DFT results

With PBEsol, we obtain for ordered Hf0.5Zr0.5C [#123] a D_calc of 9.779 g/cm3, a mean nearest-neighbor separation of 2.319 angstrom, an average distance from Zr to its 6 nearest neighbors of 2.319 angstrom and an average distance from Hf to its 6 nearest neighbors of 2.319 angstrom.
With PBEsol, we obtain for Na2F [#164] a D_calc of 1.843 g/cm3, a mean nearest-neighbor separation of 2.371 angstrom, an a-axis length of 3.385 angstrom, a c-axis lattice parameter of 5.898 angstrom and a Na-site bond length averaged over the 3 nearest neighbours of 2.371 angstrom.
With PBEsol, we obtain for CuAl [P-6m2] a D_calc of 5.679 g/cm3, a mean nearest-neighbor separation of 2.565 angstrom, an a-axis length of 2.756 angstrom, a c-axis lattice parameter of 4.023 angstrom and a Cu-site bond length averaged over the 12 nearest neighbours of 2.661 angstrom. As measured, CuAl (η, C2/m) has a density of 5.31 g/cm³.
Calculations on zinc-blende BP [F-43m] with r2SCAN yield a D_calc of 2.982 g/cm3, a mean nearest-neighbor separation of 1.962 angstrom, an a-axis length of 4.532 angstrom and a smallest separation between any boron atom and another atom of 1.962 angstrom. In experiments on it, the density is 2.97 g/cm³ (sphalerite, theoretical (X-ray) density) and a = 4.52 Å (zincblende).
Calculations on ordered Hg0.5Cd0.5Te [#115] with PBEsol yield a D_calc of 6.851 g/cm3, a mean nearest-neighbor separation of 2.815 angstrom, an a-axis length of 4.607 angstrom, a c-axis lattice parameter of 6.488 angstrom and a Hg-site bond length averaged over the 4 nearest neighbours of 2.822 angstrom.
With PBEsol, we obtain for SnH2 [I4/mmm] a D_calc of 5.535 g/cm3, a mean nearest-neighbor separation of 2.274 angstrom, an a-axis length of 3.730 angstrom, a c-axis lattice parameter of 5.206 angstrom and a Sn-site bond length averaged over the 8 nearest neighbours of 2.274 angstrom.
With PBEsol, we obtain for Li4Cl3F [#221] a D_calc of 2.186 g/cm3, a mean nearest-neighbor separation of 2.441 angstrom, an a-axis length of 4.882 angstrom, an average distance from F to its 6 nearest neighbors of 2.441 angstrom and an average distance from Cl to its 6 nearest neighbors of 2.441 angstrom.
With PBEsol, we obtain for vanadium (V) [#229] (+1.5% uniaxial strain along [001]) a D_calc of 6.500 g/cm3, a mean nearest-neighbor separation of 2.567 angstrom, a shortest center-to-vertex distance in the V coordination polyhedron of 2.567 angstrom, a longest V–neighbour distance in the first coordination sphere of 2.567 angstrom and a ⟨ε_⊥⟩ of -0.529 %. When unstrained V (Im-3m) is measured, the density is 6100 kg/m³, or 6.1 g/cm³ (at STP).
With PBEsol, we obtain for KMgP [P4/nmm] a D_calc of 2.131 g/cm3, a mean nearest-neighbor separation of 2.877 angstrom, an a-axis length of 4.422 angstrom, a c-axis lattice parameter of 7.523 angstrom and a P-site bond length averaged over the 4 nearest neighbours of 2.625 angstrom. Experimentally, it has a = 4.446, c = 7.544 Å.
Calculations on lonsdaleite (carbon) with PBEsol yield a D_calc of 3.537 g/cm3, a mean nearest-neighbor separation of 1.536 angstrom, an a-axis length of 2.501 angstrom, a c-axis lattice parameter of 4.164 angstrom and a C-site bond length averaged over the 4 nearest neighbours of 1.542 angstrom. Experimentally, it has a = 2.49, c = 4.144 Å (diffraction). Experimentally, C (hexagonal, P63/mmc) has a density of 2.25 g/cm³ (293 K).
With PBEsol, we obtain for Y3Ag2Ir [P-3m1] a D_calc of 8.684 g/cm3, a mean nearest-neighbor separation of 2.991 angstrom, an a-axis length of 4.944 angstrom, a c-axis lattice parameter of 6.096 angstrom, an average distance from Ir to its 8 nearest neighbors of 3.005 angstrom and an average distance from Ag to its 8 nearest neighbors of 3.054 angstrom.
With PBEsol, we obtain for Ti2VCN2 [#107] a D_calc of 5.628 g/cm3, a mean nearest-neighbor separation of 2.060 angstrom, an a-axis length of 2.958 angstrom, a c-axis lattice parameter of 12.59 angstrom and a V-site bond length averaged over the 6 nearest neighbours of 2.087 angstrom.